Simulation summary

antiperovskite Ca₃SnO (#221) by r2SCAN -> volume 22.5 Å³ per atom; vs measured: volume 22.59 Å³/atom (diffraction)
Fe5Ge2 (Ibam), +1% biaxial strain in the (001) plane by r2SCAN (remark: doubtful: it relaxed to a cell whose proportions differ from the given one's by over 8%) -> volume 12.9 Å³ per atom
Mo1 O12 W3 (#107) by LDA -> volume 13.6 Å³ per atom
Na2 S1 Se1 (#186), (10-10) biaxial strain, ε = -0.8% by PBEsol -> volume 22.9 Å³ per atom
C₁₈H₁₀I₂O₂S₂ (#14) by r²SCAN+D3(BJ) -> volume 12.8 Å³ per atom
La2 O2 Y1 (#139), +2.4% [100] uniaxial strain by PET-MAD-S 1.6 (machine-learned potential) -> volume 28.4 Å³ per atom
AuVS2 (R-3m), at 15 GPa by SG4 -> volume 14.4 Å³ per atom; vs measured: AuVS2 (P63/mmc) at ambient pressure: volume 16.49 Å³/atom (diffraction)
IrNi6Ag (P4/mmm) by r2SCAN -> volume 11.9 Å³ per atom
SrRuFeO6 (P-31c) by HSE06 -> volume 13.0 Å³ per atom
SiGeO4 (Cmmm) by SevenNet-0 (machine-learned potential) -> volume 8.9 Å³ per atom
niobium metal (#227) by PET-MAD-S 1.6 (machine-learned potential) -> volume 18.6 Å³ per atom; vs measured: Nb (Im-3m): volume 17.98 Å³/atom (diffraction)
Al2 N3 Sc1 (#38) by r2SCAN -> volume 11.0 Å³ per atom
Pb2 Se1 Te1 (#74) by PBEsol -> volume 30.8 Å³ per atom
As5 B1 Ga2 In2 (#5) by HSE06 -> volume 22.9 Å³ per atom
La3Ni2O7 (I4/mmm) by PBEsol (remark: doubtful) -> volume 12.0 Å³ per atom; vs measured: La3Ni2O7 (Cmcm): volume 12.56 Å³/atom (diffraction)
bismuth selenoiodide (#11) by r²SCAN+D3(BJ) -> volume 36.0 Å³ per atom; vs measured: BiSeI (Pnma): volume 32.34 Å³/atom (293 K, diffraction)
zirconium titanate (#119) by AM05 -> volume 12.8 Å³ per atom
Mo4N3 (C2/m) by PBEsol -> volume 10.6 Å³ per atom
Co7 Cu2 Y3 (#166) by PBEsol -> volume 14.0 Å³ per atom
Ca2 Cd1 Mg1 P4 Sr2 (#8), +1% [100] uniaxial strain by PBEsol -> volume 24.3 Å³ per atom
InPd6Te (P4/mmm), -1% uniaxial strain along [110] by HSE06 -> volume 16.2 Å³ per atom
B1 Mg2 Pt4 (#65), 6 GPa by r2SCAN -> volume 14.4 Å³ per atom
Cl1 I1 P2 Sr4 (#166) by PBEsol -> volume 31.2 Å³ per atom
Fe1 I4 (#121) by LDA -> volume 33.2 Å³ per atom
Cu1 Nb1 Pd6 (#38), (010) biaxial strain, ε = +2% by r2SCAN -> volume 15.1 Å³ per atom
Cl2 F12 K1 Rb1 (#148), (11-20) biaxial strain, ε = +1% by HSE06 -> volume 15.8 Å³ per atom
C₁₂H₁₄N₄O₆Cd (#2) by r²SCAN+D3(BJ) -> volume 9.6 Å³ per atom
C4H5NO4S (P-1), +3% biaxial strain in the (001) plane by rVV10 -> volume 10.2 Å³ per atom; vs measured: unstrained C4H5NO4S (P-1): volume 10.29 Å³/atom (150 K, diffraction)
URhAl (P-62m) by PET-OMat-S (machine-learned potential) -> volume 18.7 Å³ per atom; vs measured: volume 18.79 Å³/atom (diffraction)
S1 Se9 Sn3 Zr2 (#156), -1.5% [11-20] uniaxial strain by PET-MAD-S 1.6+D3(BJ) (machine-learned potential) -> volume 25.5 Å³ per atom
Mo8 Nb1 Ta1 (#83), (100) biaxial strain, ε = +0.5% by CHGNet 0.3.0 (machine-learned potential) -> volume 16.3 Å³ per atom
CoPS (Pca21) by PET-OMat-S (machine-learned potential) -> volume 13.2 Å³ per atom